First-principles data

ScNiSi (space group Pnma) was studied in r2SCAN, where its bulk resistivity at room temperature equals 37.0 μΩ·cm. Within r2SCAN, Ba2Ru2As2N (space group C2/m) is found to have a bulk resistivity at room temperature of 83.0 μΩ·cm. Y2RuIrIn (space group Imm2) was studied in PBEsol + spin-orbit coupling, where its bulk resistivity at room temperature equals 51.0 μΩ·cm. Experiment gives MoAs2 (C2/m) a resistivity of 190 μΩ cm (monoclinic, single crystal, 300 K, four-point ac resistivity). Within r2SCAN, MoAs2 (space group C2/m) is found to have a bulk resistivity at room temperature of 61.0 μΩ·cm. Within PBEsol + spin-orbit coupling, ZrPtAl (space group P-62m) is found to have a bulk resistivity at room temperature of 93.0 μΩ·cm. YZnSn (space group P63/mmc) was studied in PBEsol + spin-orbit coupling, where its bulk resistivity at room temperature equals 23.0 μΩ·cm. Measurements on PdCu (Pm-3m) find a resistivity of 5.48 μΩ cm (polycrystal, 295 K, resistometry). B2 PdCu (space group Pm-3m) was studied in r2SCAN, where its bulk resistivity at room temperature equals 3.7 μΩ·cm. Within r2SCAN, CaNiRuB2 (space group I-4m2) is found to have a bulk resistivity at room temperature of 46.0 μΩ·cm. Within PBEsol + spin-orbit coupling, CaSn (space group Cmcm) is found to have a bulk resistivity at room temperature of 41.0 μΩ·cm. Within r2SCAN, ζ′-Au5Sn is found to have a bulk resistivity at room temperature of 16.0 μΩ·cm. Within PBEsol + spin-orbit coupling, Mg2RhAu (space group P4/mmm) is found to have a bulk resistivity at room temperature of 7.6 μΩ·cm. BaIr2B2 (space group I4/mmm) was studied in r2SCAN, where its bulk resistivity at room temperature equals 28.0 μΩ·cm. PdTeI (space group P4_2/mmc) was studied in PBEsol + spin-orbit coupling, where its bulk resistivity at room temperature equals 45.0 μΩ·cm. CsCl-type YAu was studied in r2SCAN, where its bulk resistivity at room temperature equals 28.0 μΩ·cm. Within r2SCAN, LaMgPdGe2 (space group I-4m2) is found to have a bulk resistivity at room temperature of 20.0 μΩ·cm. Within r2SCAN, TiNb5C4 (space group C2/m) is found to have a bulk resistivity at room temperature of 40.0 μΩ·cm. BaAl2 (space group Fd-3m) was studied in r2SCAN, where its bulk resistivity at room temperature equals 32.0 μΩ·cm. Within r2SCAN, C14 Laves phase YbMg2 is found to have a bulk resistivity at room temperature of 13.0 μΩ·cm. Nb2CP (space group P6_3/mmc) was studied in r2SCAN, where its bulk resistivity at room temperature equals 18.0 μΩ·cm. Y6In3O2 (space group I4/mmm) was studied in r2SCAN, where its bulk resistivity at room temperature equals 75.0 μΩ·cm. Within PBEsol + spin-orbit coupling, Hf4BN3 (space group Pm-3m) is found to have a bulk resistivity at room temperature of 19.0 μΩ·cm. Within r2SCAN, Hf3Cu4Si2 (space group P-62m) is found to have a bulk resistivity at room temperature of 53.0 μΩ·cm. ErNiGa (space group Pnma) was studied in r2SCAN, where its bulk resistivity at room temperature equals 44.0 μΩ·cm. Mg2Tl (space group P-62m) was studied in PBEsol + spin-orbit coupling, where its bulk resistivity at room temperature equals 22.0 μΩ·cm.